First-principles data

Task: estimate the DFT (r2SCAN) result for HgSnPb2Te4 [Imm2].
Answer: theoretical band gap 0.00 eV

Task: estimate the DFT-PBE result for Ni2TiHfSi4 [Pm] (+2% uniaxial strain along [100], other dimensions held).
Answer: density of states within about 0.2 eV of the Fermi level 0.572 states/eV per atom, energy relative to the unstrained cell 4.035 meV/atom and uniaxial stress, positive in tension 4.756 GPa

Q: What does DFT-PBEsol give for GdRh2 [Fd-3m]?
A: The density is 11.61 g/cm³, the mean distance to the nearest neighbour is 2.790 Å, the lattice constant a is 7.462 Å and the mean distance from the Gd site to its 16 nearest neighbours is 3.128 Å.
Experiment gives it a = 7.514 Å (C15 Cu2Mg type).

Q: What does DFT (r2SCAN) give for boron subarsenide (B6As)?
A: The energy of formation is -0.21 eV per atom.

Q: What does DFT-PBE give for Ge3Si [P-6m2] (-2% uniaxial strain along [0001]) (remark: without LO-TO splitting)?
A: The top optical phonon is 453 cm⁻¹.

Q: What does hybrid DFT (HSE06) give for TiCdPAs [R3m] (+2% biaxial strain in the (0001) plane)?
A: The theoretical band gap is 1.17 eV.

Q: What does DFT-PBE give for Mg2TiGeO6 [R3]?
A: The hole mass (harmonic mean over directions) is 1.639 m_e.

Task: estimate the revPBE result for Fe3Co2Pd [P4/mmm] (on the lattice of Fe3Co2Ni).
Answer: net moment 2.07 μB per atom

Q: What does WC give for AlGa2ScS6 [R3] (remark: doubtful: it includes the strain energy of another functional's geometry)?
A: The energy of formation is -1.06 eV per atom.

Q: What does DFT-PBE give for Fe4ZrSr [F-43m] (at 4 GPa) (remark: doubtful)?
A: The change in volume is -3.946 %.

Task: estimate the MACE-MPA-0 (machine-learned potential) result for GeNiSi [F-43m].
Answer: shear modulus (Hill average) 36.49 GPa, Young's modulus (Hill average) 99.86 GPa, elastic constant C11 185.4 GPa, elastic constant C12 97.21 GPa and elastic constant C44 32.15 GPa

Task: estimate the DFT-PBEsol result for HfNiO3 [R3c] (on the lattice of NiTiO3).
Answer: largest spin moment on one atom 1.289 μB

Task: estimate the DFT-PBEsol result for MoWN2 [P-3m1] (+1% uniaxial strain along [0001], other dimensions held).
Answer: density of states within about 0.2 eV of the Fermi level 0.449 states/eV per atom, mean Fermi velocity 7.263 10⁵ m/s, energy relative to the unstrained cell 2.391 meV/atom and uniaxial stress, positive in tension 7.922 GPa

Q: What does DFT-PBEsol give for TiZrHfN3 [P3m1] (+1.5% biaxial strain in the (0001) plane)?
A: The density of states within about 0.2 eV of the Fermi level is 0.349 states/eV per atom, the energy relative to the unstrained cell is 6.827 meV/atom and the mean in-plane stress, positive in tension is 6.899 GPa.

Q: What does PET-OMat-S (machine-learned potential) give for face-centered cubic gold?
A: The shear modulus (Hill average) is 2.77 GPa, the Young's modulus (Hill average) is 8.24 GPa, the elastic constant C11 is 132.8 GPa, the elastic constant C12 is 130.8 GPa, the elastic constant C44 is 5.35 GPa and the Poisson's ratio (Hill average) is 0.490.
In experiments on Au (Fm-3m), the shear modulus is 28 GPa (hard), the Young's modulus is 78 GPa (isotropic), the C11 is 186 GPa (fcc), the C12 is 162 GPa (fcc), the C44 is 42 GPa (cubic, single crystal, 296.5 K) and the Poisson's ratio is 0.42.

Q: What does DFT-PBEsol give for MgZnO2 [C2/m]?
A: The static permittivity is 16.1.

Q: What does DFT (LDA) give for GaV2O4 [Fd-3m]?
A: The energy of formation is -2.30 eV per atom.

Q: What does SevenNet-l3i5 (machine-learned potential) give for Li2O (dilithium oxide) [Pn-3m]?
A: The volume is 12.4 Å³ per atom.
When Li2O (Fm-3m) is measured, the volume is 8.18 Å³/atom (diffraction).

Q: What does DFT-PBEsol give for InGaAlAs3 [Pmm2]?
A: The theoretical smallest direct gap is 0.463 eV.

Q: What does DFT-PBEsol give for Si3C2Ge [Cm] (+1.5% biaxial strain in the (001) plane)?
A: The volume is 13.4 Å³ per atom.

Task: estimate the GFN1-xTB (tight binding) result for Al5As4Sb [R3m] (+1.6% uniaxial strain along [0001]).
Answer: energy relative to the unstrained cell 1.708 meV/atom and uniaxial stress, positive in tension 1.512 GPa

Task: estimate the PBE+D3(BJ) result for HfMoS3Te [P3m1].
Answer: density 6.765 g/cm³, mean distance to the nearest neighbour 2.534 Å, lattice constant a 3.328 Å, lattice constant c 12.75 Å and mean distance from the Hf site to its 3 nearest neighbours 2.473 Å

Task: estimate the MS2 result for an atomically thin sheet of VSe2 (vanadium(IV) selenide) (on the lattice of NbSe2).
Answer: net moment 0.33 μB per atom

Task: estimate the RPBE result for Sb2Hf2O7 [Fd-3m].
Answer: theoretical smallest direct gap 2.285 eV

Task: estimate the DFT-PBE result for InCo2Ba2 [C2].
Answer: largest spin moment on one atom 1.190 μB

Task: estimate the PET-OMat-S (machine-learned potential) result for PdZrSi2 [Pmc21].
Answer: volume 16.5 Å³ per atom

Task: estimate the DFT-PBEsol result for YScIn2N4 [Pmmm] (+3% uniaxial strain along [001]).
Answer: longest distance from N to its first shell of neighbours 2.426 Å and mean transverse strain -0.638 %

Task: estimate the PET-OMat-S (machine-learned potential) result for AlGa5P3As3 [Cm] (-2% uniaxial strain along [100]).
Answer: volume 22.1 Å³ per atom

Task: estimate the DFT (LDA) result for CuSr2O2I2 [I4/mmm] (-2.4% uniaxial strain along [110]).
Answer: energy relative to the unstrained cell 5.027 meV/atom

Q: What does DFT-PBEsol give for Ni2Na [Fd-3m]?
A: The energy of formation is 0.32 eV per atom.

Task: estimate the DFT-PBEsol result for VCa3CAs2 [P-6m2].
Answer: energy of formation -0.31 eV per atom

Q: What does DFT-PBE give for SrZrO3 [Pnma] (+0.75% biaxial strain in the (001) plane)?
A: The theoretical smallest direct gap is 3.786 eV.